Simulation summary

Compound	Space group	Case	Theory	Remark	Result	experiment
YP₅	P2₁/m, #11	-	MACE-MPA-0 (machine-learned potential)	without LO-TO splitting	highest-frequency Γ mode without LO–TO splitting 368 cm-1	-
LaAlSeS	Pm	-	LDA (VWN)	-	effective mass of electrons 0.60 m_e	-
ScInTe₃	P2₁/m, #11	-	optB88-vdW	-	hole effective mass m_h* harmonically averaged over directions 0.301 m_e; Hill shear modulus 12.37 GPa; Hill Young's modulus E_H 32.09 GPa; Poisson's ratio (Hill) 0.296; longitudinal sound speed in the polycrystalline material 2.864 km/s	-
Ga4AlP3NSb	Cm	-	LDA	doubtful: it includes the strain energy of another functional's geometry	alloy formation enthalpy from the Imm2 parent compounds Ga₄AlP₄Sb and Ga₄AlN₄Sb 44.12 meV per atom	-
LiAlSn	F4̄3m, #216	in the LiAlGe lattice	AM05	-	Poisson's ratio (Hill) 0.326; longitudinal sound speed in the polycrystalline material 5.782 km/s; transverse sound velocity v_t of the polycrystalline aggregate 2.936 km/s; θ_D from the mean sound velocity 374.5 K	-
rhombohedral Bi2Se3	R-3m	+2.4% uniaxial strain along [11-20], other dimensions held	HSE06+D3(BJ)	without LO-TO splitting	highest-frequency Γ mode without LO–TO splitting 186 cm-1	unstrained Bi2Se3 (rhombohedral, R-3m): highest zone-centre phonon 174 cm⁻¹ (Raman spectroscopy)
MoCo2B2	I4/mmm	-	WC	-	E_form -0.36 eV per atom	-
VSSe	P3m1, #156	-	rVV10	-	average volume per atom 19.4 Å3/atom	-
HfIrRhNi	Pmmm, #47	-	PBEsol	-	room-temperature resistivity 13.9 μΩ-cm	-
AgAlS2	P-4m2	-	r²SCANh	-	computed minimum direct energy gap 2.754 eV	AgAlS2 (chalcopyrite, I-42d): band gap 3.13 eV
Ti₂MoS₅Se	Cm, #8	-	r2SCAN	-	DOS within ~0.2 eV of E_F 0.433 states/eV per atom	-
PdAl	P2₁3, #198	-	r2SCAN	-	length of lattice vector a 4.864 Å; mass per unit volume 7.698 g/cm³; mean NN distance 2.555 Å; min. Pd–1NN distance 2.555 Å; first-shell Pd bond distance (max.) 2.995 Å	a = 4.867 Å (FeSi type (B20), high-temperature phase); PdAl (rhombohedral, R-3): density 7.75 g/cm³ (298 K, X-ray density, X-ray diffraction)
cubic BaNbO₃	-	external pressure of 15 GPa	HSE06	-	DOS within ~0.2 eV of E_F 0.161 states/eV per atom	-
SrSb₂SnO₆	R3, #146	uniaxially strained by +4.5% along [0001], zero transverse strain	r2SCAN	doubtful; without LO-TO splitting	highest-frequency Γ mode without LO–TO splitting 697 cm-1	-
PbSn₄SeTe₄	I4mm, #107	+2% isotropic strain within the (100) plane	PBEsol	without LO-TO splitting	highest-frequency Γ mode without LO–TO splitting 130 cm-1	-
NbNiGe	I4/mmm	-	PET-OMat-S (machine-learned potential)	-	bulk modulus K 178 GPa	-